Nb-W-Mo compound NbWMo6 [P4/mmm, tetragonal], neutral W vacancy defect, 32-atom cell, from the pure elements by PET-OMAD-S (machine-learned potential) -> E_f 3.3 eV
Mg2Zn3STe4 [R3m, rhombohedral] by LDA -> mean atomic volume 28 Å³ per atom
calcium chromium nitride Ca3CrN3 [Cmcm, orthorhombic], (001) facet, 12.5 Å film by PBEsol -> WF 2.9 eV
TaNb3Pt12 [Fmm2] by PET-OMat-S (machine-learned potential) -> bulk modulus B 249 GPa
Ta2IrGa3 [P63/mmc], neutral Ga vacancy, 36-atom cell by HSE06 (remark: doubtful: the average over energy may be far from the value at the Fermi level itself, and can even change the other way) -> D(E) averaged from about 0.4 eV below to about 0.4 eV above E_F 0.420 states/eV per atom
potassium iron aluminum hydride KFeAlH6 [C2, monoclinic] by PBEsol -> mean atomic volume 10 Å³ per atom
Sr-In-Ga compound Sr3In7Ga4 [P-1, triclinic] by r2SCAN+rVV10 -> D(E) averaged from about 0.4 eV below to about 0.4 eV above E_F 0.322 states/eV per atom
W2AgCuAl8 [P312], neutral W vacancy (next to 9 Al and 3 Cu), 36-atom cell, from the pure elements by LDA (remark: doubtful: it includes the strain energy of another functional's geometry) -> E_f 1.2 eV
SiS2 [Pna21, orthorhombic] by r2SCAN -> mean atomic volume 22 Å³ per atom; vs expt.: SiS2 (I-42d): volume 21.34 Å³/atom (diffraction)
BaIrPdIn2 [P4/nmm], (100) surface, 7.0 Å film by HSEsol+SOC -> computed E_gap 0.0 eV
Pt5Pd2Zn [I4/mmm], Al substituting for Pt (next to 8 Pt and 4 Zn), 1 in 25 by r2SCAN -> D(E) averaged from about 0.4 eV below to about 0.4 eV above E_F 0.855 states/eV per atom
Ca2ZnNAs [P21/m, monoclinic], (010) facet, 5.7 Å film by WC -> computed smallest direct gap 1.107 eV
YAsTe [Pnma], (001) surface, 6.0 Å film by HSE06 (remark: doubtful: it includes the strain energy of another functional's geometry) -> surface energy 1.1 J/m^2
NaGeP [P63mc, hexagonal], neutral Ge-on-P antisite defect, 24-atom cell, from the pure elements by LDA (remark: doubtful: it includes the strain energy of another functional's geometry) -> E_f 1.0 eV
Co2AlSi, (110) film, about 8 Å thick (on the ordered crystal's own axes) by HSE06 (remark: doubtful: a missing or small moment may come from starting with too little spin, or none) -> D(E) averaged from about 0.2 eV below to about 0.2 eV above E_F 0.366 states/eV per atom
nickel chloride NiCl2 [P63mc, hexagonal], 2D slab, 3 layers by rVV10 -> directionally averaged hole effective mass (harmonic mean) 0.887 mₑ, largest local magnetic moment (spin contribution) 1.490 μ_B
rubidium gallium phosphide RbGaP [C2/m, monoclinic], (010) facet, 7.9 Å film by r2SCAN -> surface energy 0.4 J/m^2
Cd3Zn2S3Te2 [I-4m2, tetragonal] by HSE06 -> computed E_gap 1.5 eV
hafnium tantalum carbide Hf2Ta5C7 [R-3m, rhombohedral], B-on-C substitution (site 4 of 4), 14.3% B by AM05 -> D(E) averaged from about 0.4 eV below to about 0.4 eV above E_F 0.285 states/eV per atom
tantalum vanadium oxide TaVO5 [P4/n, tetragonal], Mo-on-Ta substitution, 1 in 4 by PBEsol (remark: doubtful: the moment doesn't fit the electron count, so bands are partly filled on this k-mesh) -> M_tot per cell 0.778 μ_B, largest local magnetic moment (spin contribution) 0.219 μ_B
Y-Cu-Ga compound YCu4Ga [Cmmm, orthorhombic], neutral Cu vacancy defect (6-fold site), 36-atom cell by LDA -> D(E) averaged from about 0.4 eV below to about 0.4 eV above E_F 0.498 states/eV per atom
Ir-Pt-Pd compound IrPt6Pd [P4/mmm, tetragonal], neutral Ir vacancy defect, 32-atom cell, from the pure elements by PBEsol -> E_f 0.4 eV
Cs2TlSb [P21/m] by PBEsol -> computed smallest direct gap 0.381 eV
calcium bismuth oxide CaBi2O4 [Fdd2, orthorhombic] by BEEF-vdW -> directionally averaged hole effective mass (harmonic mean) 0.693 mₑ
CdHg3Zn2S6 [P3m1], neutral S vacancy (site 6 of 6), 36-atom cell, from the pure elements by HSE06 -> E_f 2.3 eV
Mg-Rh-Au compound Mg2RhAu [P4/mmm, tetragonal], neutral Mg-on-Rh antisite defect, 32-atom cell by mBEEF -> D(E) averaged from about 0.4 eV below to about 0.4 eV above E_F 0.292 states/eV per atom
titanium molybdenum cobalt silicide Ti3MoCo2Si3 [Amm2, orthorhombic], (010) facet, 10.7 Å film by optPBE-vdW -> WF 4.2 eV
AgAl3As2Te2 [P-4m2, tetragonal] by evGW@r2SCAN -> computed widest DOS gap near the Fermi level E_F 1.571 eV, computed energy gap between occupied and unoccupied states 1.571 eV
Fe-Ni compound Fe4Ni [R-3m, rhombohedral] by r2SCAN -> ΔH_f 0.1 eV atom⁻¹
cobalt nickel boride CoNiB [Fdd2, orthorhombic], (010) facet, 6.9 Å film by HSEsol -> WF 5.2 eV
aluminum boride AlB2 [P6/mmm, hexagonal], As-on-Al substitution, 1 in 18 by HSE06 (remark: doubtful: it includes the strain energy of another functional's geometry) -> substitution energy E_sub 3.5 eV
Hf-Au-Zn compound Hf2Au8Zn [Immm, orthorhombic], (010) facet, 9.8 Å film by PBEsol -> D(E) averaged from about 0.2 eV below to about 0.2 eV above E_F 0.417 states/eV per atom